Crystal & Symmetry & System & Theory & Formation energy [eV per atom] & expt. \\
\hline
orthorhombic BaTe2O6 & Cmcm & - & r2SCAN+rVV10 & -1.8 & - \\
orthorhombic bismuth metasilicate & Cmc21 & - & r2SCANh & -2.0 & - \\
tetragonal ordered BaZr0.75Ti0.25O3 & I4mm & - & r2SCAN meta-GGA & -3.5 & - \\
monoclinic N16PoS15F48 & Cm & - & HSE06+D3 & -0.8 & - \\
MgCdO2 & R-3m & - & HSE06 hybrid DFT & -1.9 & - \\
monoclinic Ca2RhIrO6 & C2/m & - & r2SCAN meta-GGA & -1.9 & - \\
hardystonite (Ca2ZnSi2O7) & - & - & r2SCAN+rVV10 & -3.0 & - \\
cubic Sn3As4 & P-43m & - & r2SCAN+rVV10 & -0.1 & - \\
orthorhombic NiTi6N4 & Cmcm & - & r2SCAN meta-GGA & -1.6 & - \\
tetragonal NiIn7Si4F24 & P-42m & - & PBE0 & -2.6 & - \\
monoclinic Cs2Cd2S3 & C2/m & - & HSE06+D3 & -1.1 & - \\
tetragonal ordered Ag2In0.125Ga0.875BSe4 & I-4 & - & HSE06 hybrid DFT & -0.4 & - \\
Ca5Ga2N4 & Cmce & - & DFT (PBEsol) & -0.9 & - \\
tetragonal SrMg6Sn2 & P4/mmm & - & r2SCAN meta-GGA & -0.3 & - \\
orthorhombic LaAu4Ge2 & Cmmm & - & r2SCAN meta-GGA & -0.5 & - \\
Rh5Pt & Cmmm & - & r2SCAN meta-GGA & 0.0 & - \\
triclinic K24Ag7MgF48 & P-1 & - & r2SCAN meta-GGA & -2.4 & - \\
cubic Nb3Fe3N & Fd-3m & non-spin-polarized & r2SCAN meta-GGA & -0.3 & - \\
orthorhombic Er6Ni12Al18N & Cmmm & non-spin-polarized & r2SCAN meta-GGA & -0.7 & - \\
tetragonal BiIn3Te2 & I4/mmm & - & r2SCAN+rVV10 & -0.3 & - \\
tetragonal rubidium aluminate (RbAlO2) & I-42d & - & r2SCAN meta-GGA & -2.8 & - \\
monoclinic ordered Ba0.25Sr0.75ZrO3 & Pm & - & r2SCAN meta-GGA & -3.6 & - \\
triclinic Ag18Bi5WSe18 & P1 & - & r2SCAN meta-GGA & -0.2 & - \\
cubic Cs16SeF15 & Fm-3m & - & r2SCAN meta-GGA & -2.6 & - \\
α-cristobalite SiO2 & P41212 & - & r2SCAN meta-GGA & -3.0 & formation enthalpy = -908.3 kJ/mol (298 K) \\
triclinic MnTaO4 & P-1 & - & r2SCANh & -2.7 & - \\
cubic YCu6O8I & Fm-3m & - & r2SCAN meta-GGA & -1.2 & - \\
spinel CdGa2O4 & Fd-3m & - & HSE06 hybrid DFT & -1.7 & formation enthalpy = -324.1 kcal/mol (298 K) \\
hexagonal ErAgGe & P-62m & - & r2SCAN meta-GGA & -0.7 & - \\
cubic BaW31 & Fm-3m & - & DFT (PBEsol) & 0.2 & - \\
beta-thallium tellurite & - & - & r2SCAN+rVV10 & -1.0 & - \\
rhombohedral AuMo6Se8 & R-3 & - & r2SCAN meta-GGA & -0.5 & - \\